Simulation summary

Formula	Space group	Method	Result	expt.
Ga3Rh	Cmcm	r²SCAN	ħω_p,a 3.8 eV; plasma energy ħω_p in the b direction 4.7 eV; plasma frequency ωp along c 4.8 eV	-
YHg3	P63/mmc	PBEsol+SOC	plasma frequency 4.8 eV; square root of the mean-square Fermi velocity 0.63 ×10⁶ m/s; logarithmic average phonon frequency ω_log 6.7 meV; ħω̄_2 8.9 meV; EPC constant λ × second moment of the phonon energy ⟨ω²⟩ 48 meV²; λ-weighted median phonon energy 6.4 meV	-
A15 IrV3	-	r²SCAN	plasma frequency 4.0 eV; square root of the mean-square Fermi velocity 0.44 ×10⁶ m/s; logarithmic average phonon frequency ω_log 25 meV; ħω̄_2 28 meV; EPC constant λ × second moment of the phonon energy ⟨ω²⟩ 180 meV²; λ-weighted median phonon energy 28 meV	-
Au3Rb2	Immm	r²SCAN	plasma frequency 4.0 eV; square root of the mean-square Fermi velocity 0.97 ×10⁶ m/s; logarithmic average phonon frequency ω_log 6.1 meV; ħω̄_2 7.2 meV; EPC constant λ × second moment of the phonon energy ⟨ω²⟩ 14 meV²; λ-weighted median phonon energy 6.3 meV	-
SnPtTb	Pnma	r²SCAN	plasma frequency 3.8 eV; square root of the mean-square Fermi velocity 0.52 ×10⁶ m/s; density of states at the Fermi level for both spins 0.45 per eV per atom; Eliashberg coupling constant λ 0.47; transport EPC parameter 0.48; median phonon energy weighted by α_tr²F(ω)/ω 9.4 meV	-
rock-salt yttrium bismuthide	-	PBEsol+SOC	plasma frequency 2.7 eV; square root of the mean-square Fermi velocity 0.67 ×10⁶ m/s; logarithmic average phonon frequency ω_log 12 meV; ħω̄_2 14 meV; EPC constant λ × second moment of the phonon energy ⟨ω²⟩ 29 meV²; λ-weighted median phonon energy 17 meV	-
AuHf2	I4/mmm	PBEsol+SOC	plasma frequency 3.7 eV; square root of the mean-square Fermi velocity 0.50 ×10⁶ m/s; logarithmic average phonon frequency ω_log 6.6 meV; ħω̄_2 8.8 meV; EPC constant λ × second moment of the phonon energy ⟨ω²⟩ 29 meV²; λ-weighted median phonon energy 5.7 meV	-
Y5Si3	P63/mcm	r²SCAN	ħω_p,a 1.7 eV; plasma frequency ωp along c 1.7 eV	-
Ir2Ta5Ti	P-4m2	PBEsol+SOC	plasma frequency 3.7 eV; square root of the mean-square Fermi velocity 0.40 ×10⁶ m/s; logarithmic average phonon frequency ω_log 17 meV; ħω̄_2 20 meV; EPC constant λ × second moment of the phonon energy ⟨ω²⟩ 130 meV²; λ-weighted median phonon energy 16 meV	-
Zr4BN	Imma	r²SCAN	plasma frequency 2.6 eV; square root of the mean-square Fermi velocity 0.37 ×10⁶ m/s; density of states at the Fermi level for both spins 0.34 per eV per atom; Eliashberg coupling constant λ 0.20; transport EPC parameter 0.22; median phonon energy weighted by α_tr²F(ω)/ω 22 meV	-
FeB-type thorium monosilicide	-	PBEsol+SOC	ħω_p,a 2.1 eV; plasma energy ħω_p in the b direction 2.5 eV; plasma frequency ωp along c 2.7 eV	-
NaCl-type scandium antimonide	-	PBEsol+SOC	plasma frequency 3.0 eV; square root of the mean-square Fermi velocity 0.67 ×10⁶ m/s; density of states at the Fermi level for both spins 0.19 per eV per atom; Eliashberg coupling constant λ 0.12; transport EPC parameter 0.13; median phonon energy weighted by α_tr²F(ω)/ω 26 meV	-
gamma-Nb4N3	-	r²SCAN	plasma frequency 5.5 eV; square root of the mean-square Fermi velocity 0.62 ×10⁶ m/s; density of states at the Fermi level for both spins 0.35 per eV per atom; Eliashberg coupling constant λ 0.88; transport EPC parameter 1.21; median phonon energy weighted by α_tr²F(ω)/ω 17 meV	-
iridium ditelluride	P-3m1	r²SCAN	plasma frequency 4.8 eV; square root of the mean-square Fermi velocity 0.60 ×10⁶ m/s; logarithmic average phonon frequency ω_log 9.1 meV; ħω̄_2 12 meV; EPC constant λ × second moment of the phonon energy ⟨ω²⟩ 130 meV²; λ-weighted median phonon energy 8.9 meV	plasma energy = 4.84 eV (roughly, in the basal plane, at 300 K, by optical reflectance, on a single crystal)
Rh9Y4Ge5	R-3m	r²SCAN	plasma frequency 3.4 eV; square root of the mean-square Fermi velocity 0.39 ×10⁶ m/s; density of states at the Fermi level for both spins 0.49 per eV per atom; Eliashberg coupling constant λ 0.50; transport EPC parameter 0.52; median phonon energy weighted by α_tr²F(ω)/ω 12 meV	-
TaRh2Zn	I4/mmm	r²SCAN	plasma frequency 5.0 eV; square root of the mean-square Fermi velocity 0.70 ×10⁶ m/s; density of states at the Fermi level for both spins 0.28 per eV per atom; Eliashberg coupling constant λ 0.25; transport EPC parameter 0.29; median phonon energy weighted by α_tr²F(ω)/ω 14 meV	-
Ag2La	Imma	r²SCAN	plasma frequency 3.9 eV; square root of the mean-square Fermi velocity 0.42 ×10⁶ m/s; logarithmic average phonon frequency ω_log 7.4 meV; ħω̄_2 8.9 meV; EPC constant λ × second moment of the phonon energy ⟨ω²⟩ 45 meV²; λ-weighted median phonon energy 7.7 meV	-
beta-molybdenum digermanide	-	r²SCAN	plasma frequency 2.2 eV; square root of the mean-square Fermi velocity 0.52 ×10⁶ m/s; logarithmic average phonon frequency ω_log 22 meV; ħω̄_2 25 meV; EPC constant λ × second moment of the phonon energy ⟨ω²⟩ 66 meV²; λ-weighted median phonon energy 24 meV	-
Hf5Si3	P63/mcm	PBEsol+SOC	ħω_p,a 2.5 eV; plasma frequency ωp along c 3.4 eV	-
Mg3PdAg2	P4/mmm	r²SCAN	ħω_p,a 8.2 eV; plasma frequency ωp along c 7.3 eV	-
Laves phase Cu3Mg2Si	-	r²SCAN	plasma frequency 5.4 eV; square root of the mean-square Fermi velocity 0.87 ×10⁶ m/s; density of states at the Fermi level for both spins 0.21 per eV per atom; Eliashberg coupling constant λ 0.20; transport EPC parameter 0.19; median phonon energy weighted by α_tr²F(ω)/ω 26 meV	-
AlNb4C3 MAX phase	-	r²SCAN	ħω_p,a 3.4 eV; plasma frequency ωp along c 2.1 eV	-
CaBi	P63/mmc	r²SCAN	ħω_p,a 1.6 eV; plasma frequency ωp along c 7.9 eV	-
Er4Sb3	I-43d	r²SCAN	plasma frequency 2.4 eV; square root of the mean-square Fermi velocity 0.25 ×10⁶ m/s; logarithmic average phonon frequency ω_log 9.5 meV; ħω̄_2 11 meV; EPC constant λ × second moment of the phonon energy ⟨ω²⟩ 70 meV²; λ-weighted median phonon energy 9.5 meV	-